DFT results

perovskite magnesium metagermanate (space group Pnma) / DD-r2SCANH / computed electronic band gap 6.38 eV; vs lab value: MgGeO3 (Pbca): optical gap = 5.68 eV (polycrystal, 295 K, diffuse reflectance)
AuRb3I2 (space group I4/mmm) / TPSS / computed electronic band gap 3.27 eV
Cd2MgSe3 (space group Cmc2_1), (001) biaxial strain, ε = +2% / WC / computed electronic band gap 1.20 eV
Pt2Ge2TeS (space group P2_1) / r2SCAN+SOC / computed electronic band gap 0.31 eV
V6SiAs (space group Pm-3) / r2SCAN-L / computed electronic band gap 0.00 eV
Ba2TeS (space group P4/mmm) / DFT (LDA) / computed electronic band gap 1.59 eV
HfCaGeO5 (space group C2/c), under biaxial strain of +3% in the (001) plane, other dimensions fixed / AM05 / computed electronic band gap 3.67 eV
TeSeO6 (space group Pnn2) / DFT-HSE06 / computed electronic band gap 3.02 eV
GaInMg4P2N8 (space group Pm) / DFT-PBEsol / computed electronic band gap 2.19 eV
MgKCsSe2 (space group I-4m2) / HSE12 / computed electronic band gap 2.68 eV
ScInN2 (space group R-3m), at 10 GPa / DFT-r2SCAN / computed electronic band gap 2.29 eV
SiSn (space group P6_3mc), under 2 GPa / DFT-PBEsol / computed electronic band gap 0.18 eV
KAgF6 (space group R-3m), at 1.5 GPa / DD-RSH-CAM / computed electronic band gap 6.11 eV
ZrTaAlC (space group Cm) / HSE03 / computed electronic band gap 0.00 eV
CdSc2Mg (space group P4/mmm), with the lattice vectors of MgSc2In / DFT-HSE06 / computed electronic band gap 0.00 eV
SnSc2Se3S (space group Cm) / DFT-HSE06 / computed electronic band gap 0.74 eV